DFT results

Lu₂MgO₄ [Imma, no. 74]; DFT (PBEsol); εs 12
Ru₂CaGeP [I4mm, no. 107]; HSE06 hybrid DFT; compression modulus 122 GPa
YSc2AlN4 [R-3m]; PET-OMat-S (machine-learned potential) (remark: without LO-TO splitting); ω_max(Γ) 646 cm-1
SnPb₃Te₄ [R3̄m, no. 166]; DFT-LDA (remark: doubtful); effective mass of electrons 0.12 mₑ
Ga2STe2 [Imm2], at 6 GPa; DFT (PBEsol) (remark: doubtful); orientationally averaged electronic relative permittivity εr,∞ 11.51; long-wavelength index of refraction (isotropic average) 3.393
scandium trialuminide [R3̄m, no. 166]; HSEsol; N(E) within ~0.4 eV of EF 0.268 states/eV per atom
CaNi4O8 [R-3m], +1% biaxial strain in the (0001) plane; DFT (PBEsol); magnetic moment per atom 0.1 μ_B/atom
ordered K₀.₂₅Na₀.₇₅CN [Pm, no. 6]; r2SCAN+D4; formation energy from the elements -0.3 eV/atom
PbSb2O6-type strontium metaantimonate [P3̄1m, no. 162]; WC; volume per atom 14 Å^3/atom; vs measured: volume = 14.35 Å³/atom (294 K, diffraction)
Sn₂In [C2/m, no. 12]; PET-OMat-S (machine-learned potential); formation energy from the elements 0.0 eV/atom
HfTa2NbC4 [Pmmm]; DFT (PBEsol); volume per atom 11 Å^3/atom
ordered Mg₀.₄Zn₀.₆S₀.₂Se₀.₈ [R3m, no. 160]; DFT (PBEsol); formation energy from the elements -0.9 eV/atom
ordered Cd₀.₂Hg₀.₄Zn₀.₄Se [I4̄m2, no. 119], (001) in-plane biaxial strain of -1%; r2SCAN+SOC; calculated VBM–CBM gap 0.3 eV
KRb₂At₃ [P3̄m1, no. 164]; PET-MAD-S 1.6 (machine-learned potential) (remark: without LO-TO splitting); ω_max(Γ) 105 cm-1
In2Al2PSbAs2 [Pm]; r2SCAN meta-GGA; highest Γ-point phonon frequency of the simulation cell 383.0 cm-1; mixing energy relative to In₂Al₂PAs₃ and In₂Al₂PSb₃ in the Pmm2 structure 18.77 meV atom⁻¹
ordered Ta₀.₇₅Nb₀.₂₅CoSi [P4̄3m, no. 215]; r2SCAN meta-GGA; highest Γ-point phonon frequency of the simulation cell 381.0 cm-1; mixing energy relative to NbCoSi and TaCoSi in the F4̄3m structure -0.154 meV atom⁻¹